1. liberite (lithium beryllium silicate), (010) facet: DFT (r2SCAN) semilocal electron affinity 0.15 eV, semilocal ionisation energy 7.06 eV
2. triclinic Sr3Al3N5 (10-1) (space group P-1): r²SCAN+rVV10 (remark: about 0.7 eV more on a face of like energy) semilocal electron affinity -0.27 eV, semilocal ionisation energy 2.42 eV
3. Cs2GeI4 (space group I4/mmm), (001) surface: r²SCAN+rVV10 (remark: the crystal distorts in a learned potential) semilocal electron affinity 3.16 eV, semilocal ionisation energy 4.10 eV
4. tetragonal AgAlSnTe4 (100) (space group I-4): r²SCAN+rVV10 semilocal electron affinity 4.15 eV, semilocal ionisation energy 4.94 eV
5. orthorhombic LiScSiO4 (010) (space group Pnma): r²SCAN+rVV10 (remark: about 0.7 eV less on a face of like energy) semilocal electron affinity 1.92 eV, semilocal ionisation energy 7.22 eV
6. orthorhombic CsPrHgSe3 (010) (space group Cmcm): r²SCAN+rVV10 (remark: 4f levels left out) semilocal electron affinity 1.68 eV, semilocal ionisation energy 3.40 eV
7. zircon-type yttrium arsenate (100): r²SCAN+rVV10 semilocal electron affinity 3.35 eV, semilocal ionisation energy 8.20 eV
8. rhombohedral Sr6ScGa(BO3)6 (11-20) (space group R-3): DFT (r2SCAN) (remark: about 2.2 eV more on a face of like energy) semilocal electron affinity -1.04 eV, semilocal ionisation energy 4.31 eV
9. orthorhombic dysprosium aluminate (100): r²SCAN+rVV10 (remark: about 0.4 eV less on a face of like energy; 4f levels left out) semilocal electron affinity 0.85 eV, semilocal ionisation energy 7.21 eV
10. β-NiUO4 (001): r²SCAN+U+rVV10 semilocal electron affinity 5.18 eV, semilocal ionisation energy 6.95 eV
11. Li2GeO3 (space group Cmc21), (100) surface: r²SCAN+rVV10 semilocal electron affinity 2.04 eV, semilocal ionisation energy 6.50 eV
12. Pb2ScSbO6 (space group Imm2), (010) surface: DFT (r2SCAN) (remark: about 0.3 eV more on a face of like energy; the crystal distorts in a learned potential) semilocal electron affinity 2.25 eV, semilocal ionisation energy 5.62 eV
13. triclinic SbTeSe2 (100) (space group P1): r²SCAN+rVV10 (remark: a learned potential puts a cut that couldn't be used 0.09 J/m² lower) semilocal electron affinity 4.77 eV, semilocal ionisation energy 5.13 eV
14. BaSm2O4 (space group Pnma), (001) surface: r²SCAN+rVV10 (remark: 4f levels left out) semilocal electron affinity 1.45 eV, semilocal ionisation energy 5.08 eV
15. orthorhombic BaZnTe2O7 (010) (space group Ama2): r²SCAN+rVV10 semilocal electron affinity 2.30 eV, semilocal ionisation energy 4.91 eV
16. rhombohedral HgAl2Se2 (0001) (space group R-3m): r²SCAN+rVV10 (remark: from the mean of two faces 0.3 eV apart) semilocal electron affinity 4.25 eV, semilocal ionisation energy 5.70 eV
17. rock-salt CaSe (space group Fm-3m), (100) surface: r²SCAN+rVV10 semilocal electron affinity 2.48 eV, semilocal ionisation energy 4.93 eV; vs lab value: CaSe (Fm-3m): electron affinity 2.32 eV (temperature dependence of conductivity and thermionic emission)
18. rhombohedral InAsO3 (11-20) (space group R3m): r²SCAN+rVV10 (remark: a learned potential puts a cut that couldn't be used 0.08 J/m² lower) semilocal electron affinity 4.20 eV, semilocal ionisation energy 7.86 eV
19. tetragonal Sm2O2Te (001) (space group I4/mmm): r²SCAN+rVV10 (remark: about 1.8 eV less on a face of like energy; 4f levels left out) semilocal electron affinity 4.46 eV, semilocal ionisation energy 6.31 eV
20. MnTiO3 (space group R3c), (11-20) surface: r²SCAN+U+rVV10 semilocal electron affinity 3.34 eV, semilocal ionisation energy 5.67 eV
21. inverse spinel nickel aluminate (001) (space group Imma): r²SCAN+U+rVV10 (remark: about 3.0 eV less on a face of like energy) semilocal electron affinity 4.72 eV, semilocal ionisation energy 8.76 eV
22. tetragonal zinc thiogallate (001) (space group P-42m): r²SCAN+rVV10 (remark: about 1.0 eV more on a face of like energy) semilocal electron affinity 3.56 eV, semilocal ionisation energy 6.14 eV
23. cubic Ni4TiGeO8 (100) (space group F-43m): r²SCAN+U+rVV10 (remark: about 0.8 eV less on a face of like energy) semilocal electron affinity 4.31 eV, semilocal ionisation energy 7.43 eV
24. cubic strontium stannate (100) (space group Pm-3m): DFT (r2SCAN) (remark: from the mean of two faces 0.8 eV apart) semilocal electron affinity 2.83 eV, semilocal ionisation energy 5.09 eV; vs lab value: SrSnO3 (Pnma): ionisation energy 7.923 eV (film, 11 nm, in situ UPS)
25. monoclinic Y2MoO6 (42-1) (space group C2/c): DFT (r2SCAN) (remark: about 1.6 eV more on a face of like energy) semilocal electron affinity 3.93 eV, semilocal ionisation energy 6.52 eV
26. trigonal InSiTe3 (0001) (space group P-31m): r²SCAN+rVV10 semilocal electron affinity 4.68 eV, semilocal ionisation energy 5.16 eV
27. Sc6WO12 (space group R-3), (0001) surface: DFT (r2SCAN) semilocal electron affinity 3.33 eV, semilocal ionisation energy 7.06 eV
28. monoclinic Cu2CdGeTe3Se (001) (space group Cm): DFT (r2SCAN) semilocal electron affinity 4.50 eV, semilocal ionisation energy 4.67 eV
29. orthorhombic BiCdS2Cl (101) (space group Pnma): DFT (r2SCAN) semilocal electron affinity 4.22 eV, semilocal ionisation energy 6.55 eV
30. LiAlF4 (space group P21/c), (11-1) surface: r²SCAN+rVV10 semilocal electron affinity 1.50 eV, semilocal ionisation energy 10.30 eV
31. monoclinic AgCdGaTe3 (010) (space group Cm): r²SCAN+rVV10 semilocal electron affinity 4.44 eV, semilocal ionisation energy 4.83 eV
32. orthorhombic lanthanum yttrium oxide (111) (space group Ibca): DFT (r2SCAN) semilocal electron affinity 1.29 eV, semilocal ionisation energy 5.53 eV